DFT results

| formula | space group | case | theory | remark | result | expt. |
|---|---|---|---|---|---|---|
| Pb3CdS4 (lead cadmium sulfide) | R-3m, rhombohedral | - | DFT-PBE | - | K0 57 GPa | - |
| Li3 P1 S4 | I-42m, tetragonal | point defect P_S⁰, 32-atom host supercell | DFT-PBE | - | cell spin magnetic moment 1 μB; max. atomic spin moment ms 0.807 μB | - |
| ordered Sc0.5In0.5N | P4/mmm, tetragonal | - | DFT-PBEsol | - | minimum optical phonon frequency ω_min at the Γ point (imaginary modes negative) 150.4 cm⁻¹ | - |
| NiCu | C2/m | (100) surface, 16.2 Å film | DFT-PBEsol | - | work function 5.2 eV | - |
| Mg5ZnO6 | Cmmm | neutral Mg vacancy (site 3 of 3), 24-atom cell, from the pure elements | MS2 | doubtful: it includes the strain energy of another functional's geometry | defect formation energy 8.0 eV | - |
| CsMn2P2 (cesium manganese phosphide) | I4/mmm, tetragonal | - | MS2 | - | density of electronic states g(E) within roughly 0.4 eV on either side of the Fermi level 0.492 states/eV per atom; spin polarisation near the Fermi level -54.05 %; max. atomic spin moment ms 2.008 μB | ordered moment = 2.94 μB (for Mn, at 3.5 K, by neutron diffraction, on a powder) |
| (11-20) ordered In0.8Al0.2As0.4Sb0.6 surface | R3m, rhombohedral | 4.5 Å slab | DFT-PBEsol | - | IP 5.0 eV | - |
| Br1 N1 Sn2 | Pmn21, orthorhombic | free-standing 2D crystal, 2L | revPBE+D3(BJ) | - | E_vac − E_CBM 5.0 eV | - |
| C1 Ge2 Si3 | Cm, monoclinic | point defect Ge_Si⁰ (next to 1 C), 30-atom host supercell | revPBE | - | density of electronic states g(E) within roughly 0.4 eV on either side of the Fermi level 0.090 states/eV per atom | - |
| CoNiFe14N4 (cobalt nickel iron nitride) | I4/mmm, tetragonal | - | DFT-HSE06 | - | calculated VBM–CBM gap 0.0 eV | - |
| Ga3Al4P7 (gallium aluminum phosphide) | R3m, rhombohedral | point defect Cu_i⁰, 42-atom host supercell | DFT (LDA) | - | calculated largest energy gap near the Fermi level 1.278 eV; calculated E_LUMO − E_HOMO 0.000 eV | - |
| Pt1 Se1 Te1 | P3m1, trigonal | point defect V_Pt⁰, 27-atom host supercell | DFT-PBEsol | - | average outward displacement of the defect's nearest neighbors 0.206 Å; maximum change in position of a host atom 0.359 Å | - |
| (010) As1 P1 Si1 Zn1 surface | Cc, monoclinic | 11.6 Å slab | DFT-PBEsol | - | IP 5.3 eV | - |
| AgCl (silver chloride) | P63mc, hexagonal | (10-10) surface, 7.3 Å slab | DFT-PBE | doubtful: it includes the strain energy of another functional's geometry | surface energy γ 0.1 J m⁻² | - |
| B2 N1 P1 | Cm, monoclinic | - | DFT-PBEsol | - | estimated Vickers hardness (empirical correlation) 33.04 GPa; longitudinal wave velocity of the polycrystalline aggregate 12.78 km/s; vt (polycrystal) 8.215 km/s; θD from the mean sound velocity 1315 K | - |
| Sr-Hf-Zn compound SrHfZn2 | P4/mmm, tetragonal | (110) surface, 9.8 Å slab | DFT-PBE | - | density of electronic states g(E) within roughly 0.2 eV on either side of the Fermi level 0.754 states/eV per atom | - |